C16H6S6 [C2/c], at p = 2 GPa by r²SCAN+D3(BJ) => unit-cell parameter a 33.02 angstrom, cell parameter along the b axis 3.667 angstrom, c 10.70 angstrom, mass density 2.042 g cm⁻³, mean nearest-neighbor separation 1.329 angstrom, d_min(H–first shell) 1.076 angstrom; vs observed: C16H6S6 (C2/c): a = 33.689, b = 3.883, c = 11.105 Å (160 K, X-ray diffraction, on the paper's own axes)
platinum tantalum fluoride PtTaF6 [C2/m], -3.6% equibiaxial strain in (100) by r²SCAN+rVV10 => unit-cell parameter a 8.754 angstrom, cell parameter along the b axis 5.830 angstrom, c 4.768 angstrom, mass density 7.114 g cm⁻³, mean nearest-neighbor separation 1.946 angstrom, d_min(Pt–first shell) 2.153 angstrom
Ga2B5N6P [R3m], -1% equibiaxial strain in (0001) by r²SCAN => unit-cell parameter a 2.822 angstrom, c 49.52 angstrom, mass density 4.499 g cm⁻³, mean nearest-neighbor separation 1.629 angstrom, d_min(B–first shell) 1.506 angstrom, maximum distance from B to its first-shell neighbors 1.712 angstrom
nickel cobalt germanide NiCo6Ge [P-6m2], -1.5% equibiaxial strain in (0001) by GGA-PBEsol => unit-cell parameter a 4.885 angstrom, c 4.053 angstrom, mass density 9.614 g cm⁻³, mean nearest-neighbor separation 2.428 angstrom, d_min(Co–first shell) 2.417 angstrom, maximum distance from Co to its first-shell neighbors 2.477 angstrom
In5N3As2 [I4/mmm] by r²SCAN => unit-cell parameter a 3.591 angstrom, c 27.37 angstrom, mass density 7.206 g cm⁻³, mean nearest-neighbor separation 2.334 angstrom, d_min(N–first shell) 2.186 angstrom, maximum distance from N to its first-shell neighbors 2.539 angstrom
titanium niobium antimonide TiNbSb [I4mm] by r²SCAN => unit-cell parameter a 3.546 angstrom, c 8.870 angstrom, mass density 7.817 g cm⁻³, mean nearest-neighbor separation 2.900 angstrom, minimum nearest-neighbour distance for Nb 2.891 angstrom
Zr4BN3 [Pm-3m], at 8 GPa by r²SCAN => unit-cell parameter a 4.607 angstrom, mass density 7.096 g cm⁻³, mean nearest-neighbor separation 2.303 angstrom, d_min(N–first shell) 2.303 angstrom, maximum distance from N to its first-shell neighbors 2.303 angstrom, volume strain εV -3.152 %
Ba4Ge3O10 [I4/mmm] by r²SCAN => unit-cell parameter a 3.948 angstrom, c 28.76 angstrom, mass density 6.870 g cm⁻³, mean nearest-neighbor separation 2.128 angstrom
strontium vanadium nickel arsenide SrVNiAs2 [I-4m2] by GGA-PBEsol => unit-cell parameter a 3.941 angstrom, c 12.21 angstrom, mass density 6.075 g cm⁻³, mean nearest-neighbor separation 2.567 angstrom
ZrS3 (zirconium trisulfide) [P2_1/m], -0.75% [001] uniaxial strain by HSE06+D3 => unit-cell parameter a 5.125 angstrom, cell parameter along the b axis 3.622 angstrom, c 9.094 angstrom, mass density 3.712 g cm⁻³, mean nearest-neighbor separation 2.321 angstrom, d_min(Zr–first shell) 2.595 angstrom; vs observed: ZrS3 (P21/m): a = 5.124, b = 3.624, c = 8.98 Å (diffraction, on the paper's own axes); unstrained ZrS3 (monoclinic, P21/m): density 3.66 g/cm³ (298 K)
CoTeMoO6 [P2_12_12] by r²SCAN+rVV10 (remark: not the ground state) => unit-cell parameter a 5.042 angstrom, cell parameter along the b axis 5.211 angstrom, c 8.747 angstrom, mass density 5.469 g cm⁻³, mean nearest-neighbor separation 1.849 angstrom; vs observed: a = 5.057 Å (single crystal, 293 K, single-crystal X-ray diffraction, on the paper's own axes)
Ga4NAs3 [Cm], at p = 2.5 GPa by r²SCAN => unit-cell parameter a 12.48 angstrom, cell parameter along the b axis 3.782 angstrom, c 6.546 angstrom, mass density 5.660 g cm⁻³, mean nearest-neighbor separation 2.190 angstrom, d_min(As–first shell) 2.348 angstrom
PdNi [Cmcm], spins ferromagnetic by r²SCAN => unit-cell parameter a 2.653 angstrom, cell parameter along the b axis 9.718 angstrom, c 4.028 angstrom, mass density 10.56 g cm⁻³, mean nearest-neighbor separation 2.471 angstrom
C4H6N4O3S2 [P-1], at 2 GPa by r²SCAN+D3(BJ) => unit-cell parameter a 5.086 angstrom, cell parameter along the b axis 8.545 angstrom, c 8.863 angstrom, mass density 2.046 g cm⁻³, mean nearest-neighbor separation 1.223 angstrom, d_min(O–first shell) 1.234 angstrom; vs observed: C4H6N4O3S2 (P-1): a = 5.318, b = 9.065, c = 9.43 Å (single crystal, single-crystal X-ray diffraction, on the paper's own axes)
Ge2BiSc3Te8 [Pm] by r²SCAN+rVV10 => unit-cell parameter a 7.209 angstrom, cell parameter along the b axis 4.135 angstrom, c 14.49 angstrom, mass density 5.885 g cm⁻³, mean nearest-neighbor separation 2.877 angstrom, angle between the a and c axes of the conventional cell 99.45 degrees
CaAuIn intermetallic [Pnma], at p = 3 GPa by r²SCAN => unit-cell parameter a 7.246 angstrom, cell parameter along the b axis 4.568 angstrom, c 8.326 angstrom, mass density 8.480 g cm⁻³, mean nearest-neighbor separation 2.867 angstrom, d_min(In–first shell) 2.758 angstrom; vs observed: CaAuIn (Pnma): a = 7.382, b = 4.594, c = 8.394 Å (diffraction, on the paper's own axes)